First-principles data

[vdW-DF-C09] orthorhombic ordered GaAs0.75Sb0.25 (#38): volume = 24.8 Å³ per atom
[MACE-MPA-0 (machine-learned potential)] orthorhombic ordered Ba0.5Sr0.5TaO3 (#38): volume = 13.9 Å³ per atom
[r²SCAN] LaLuCO (R3m), -3% uniaxial strain along [0001]: volume = 16.3 Å³ per atom
[r2SCAN+rVV10] tetragonal Tl2Te5 (#87): volume = 35.1 Å³ per atom
[GGA-PBE] Al4Te3 (R-3m): volume = 24.9 Å³ per atom
[DFT-LDA] perovskite CaMnO3 (#62) (remark: not the ground state): volume = 9.9 Å³ per atom
[r²SCAN] tetragonal In2CdF4 (#139): volume = 18.6 Å³ per atom
[GGA-PBE] trigonal NbVC (#156): volume = 12.6 Å³ per atom
[PET-MAD-S 1.6 (machine-learned potential)] wurtzite HgTe (P63mc): volume = 35.6 Å³ per atom [measured: HgTe (F-43m): volume 34.01 Å³/atom (diffraction)]
[SevenNet-l3i5 (machine-learned potential)] rhombohedral ordered AlP0.5As0.25Sb0.25 (#160): volume = 23.5 Å³ per atom
[DFT-LDA] monoclinic La2LuAlO6 (#12): volume = 12.3 Å³ per atom
[TPSS] hexagonal AgAl (#187), -1% biaxial strain in the (0001) plane: volume = 16.3 Å³ per atom [measured: unstrained AgAl (R-3m): volume 17.18 Å³/atom (diffraction)]